compound; symmetry; case; measured; method; remark; result
Ni2IrTe6; C2/m; -; -; r²SCAN+rVV10; -; "iridium electric field gradient (Vzz) 10.6 ×10²¹ V/m²; EFG asymmetry (Ir) 0.36; magnitude of CQ(Ir) 208 MHz; maximum iridium nuclear quadrupole resonance (NQR) frequency 106 MHz"
CsNiO2; C2/m; -; -; r²SCAN+U shifted to the HSE06 gap; -; Abbe number (νd) 8.9
monoclinic CsOsC3O3Cl3; P2_1/c; recoil-free γ-ray resonance absorption by osmium-189; -; DFT-r2SCAN; -; "quadrupole coupling eQV_zz at the Os site 4.75 mm/s; osmium electric field gradient (Vzz) 6.67 ×10²¹ V/m²; EFG asymmetry (Os) 0.24"
monoclinic Nb2NiSe2S4; C2/m; -; -; HSE06 + SOC; -; "intrinsic S at 300 K -5 uV/K; intrinsic S at 600 K -6 uV/K"
CaRhPtGa2; P4/nmm; -; -; DFT-r2SCAN; -; "platinum electric field gradient (Vzz) -5.67 ×10²¹ V/m²; EFG asymmetry (Pt) 0.00"
amorphous Al0.8Sn0.2O1.6/4H-SiC; -; -; -; DFT-r2SCAN; a learned potential made the glass; "density of the insulating layer 3.894 g/cc; high-frequency dielectric constant of the insulator 3.016"
half-Heusler MnNiSb; F-43m; -; volume 17.29 Å³/atom (diffraction); revTPSS; -; volume 16.5 Å^3/atom
NbFe8Al3; P3m1; -; -; r²SCAN + SOC; -; "MAE/V 0.0023 MJ/m³; MAE 0.0003 meV per magnetic atom"
tetragonal Hf2Bi; I4/mmm; -; -; DFT-r2SCAN; -; NN Hf–Bi separation 3.10 Å
B-Nb2O5; C2/c; S(O) defect, site 8f at 0.11 0.45 0.97, in the growth that favours it most; -; r²SCAN with HSE06 band edges; further charges may be stable; "charge-state +4 formation energy (EF at the VB maximum) -8.50 eV; charge-state +3 formation energy (EF at the VB maximum) -5.20 eV; charge-state +2 formation energy (EF at the VB maximum) -3.23 eV; charge-state +1 formation energy (EF at the VB maximum) -0.36 eV; charge-state 0 formation energy (EF at the VB maximum) 1.77 eV"
amorphous SiO2 on 3C-SiC(001); -; -; the interface of SiO2 with SiC (3C): valence band offset 2.9 eV (SiC's edge is the higher); r²SCAN with dielectric-dependent hybrid r²SCAN band edges; "a learned potential made the glass; this method failed its lab check"; "hole barrier from 3C-SiC into SiO2 4.45 eV; IPE threshold 5.79 eV"
tetragonal Mg2Rh5BeB2; P4/mbm; -; -; r²SCAN + SOC; The undoped crystal's own electrons and holes change the coefficient by 10 μV/K or more up to 10²¹ per cm³ at 300 K, up to 10²¹ at 600 K and up to 10²¹ at 900 K, and the second set's often at heavier doping and lower temperature too. Those values hang on the overlap, and on giving electrons and holes the same relaxation time. r2SCAN can close a real gap; "Seebeck tensor component Saa at 300 K without doping -7 uV/K; Seebeck tensor component Saa at 600 K without doping -9 uV/K; Seebeck tensor component Saa at 900 K without doping -7 uV/K; c-axis Seebeck coefficient αc (undoped, T = 300 K) 5 uV/K"